Within MACE-MPA-0 (machine-learned potential), tetragonal AlMg2Ti (space group #123) is found to have a bulk modulus of 65 GPa.
tetragonal Cu2PdPt5 (space group #139) was studied in DFT-PBEsol, where its bulk modulus equals 246 GPa.
Within DFT-PBEsol, monoclinic InNaS2 (space group #5) is found to have a bulk modulus of 36 GPa.
monoclinic Ca2S3SeZn2 (space group #6) was studied in PET-OMat-S (machine-learned potential), where its bulk modulus equals 47 GPa.
tetragonal AgO2Sr (space group #123) was studied in DFT (LDA), where its bulk modulus equals 120 GPa.
tetragonal CaGa2PdSi (space group #107) was studied in DFT-HSE06, where its bulk modulus equals 86 GPa.
zircon-type O4ScV (space group #141) was studied in DFT-r2SCAN, where its bulk modulus equals 164 GPa. In experiments on it, the bulk modulus is 178 GPa (zircon, 300 K, high-pressure powder XRD).
Within DFT-PBEsol, cubic ordered Rb0.75K0.25H (space group #221) is found to have a bulk modulus of 13 GPa.
Within DFT-PBEsol, monoclinic H2O3PRbS (space group #8) is found to have a bulk modulus of 25 GPa.
TiW2CN2 (space group Amm2) was studied in DFT-PBEsol, where its bulk modulus equals 355 GPa.
Cs5AgO2Te (space group P4/mmm) was studied in GAM, where its bulk modulus equals 15 GPa.
orthorhombic ordered Mg0.5Zn0.5Se (space group #26) was studied in PET-MAD-S 1.6 (machine-learned potential), where its bulk modulus equals 53 GPa.